When undoped ZnCN2 (I-42d) is measured, the band gap is 4.32 eV (indirect gap). An arsenic-for-nitrogen substitution (AsN) in monoclinic ZnCN2 (C2) (1 in 16) was studied in RS-DDH, where its theoretical largest gap near EF equals 4.843 eV and its theoretical E_LUMO − E_HOMO equals 4.843 eV.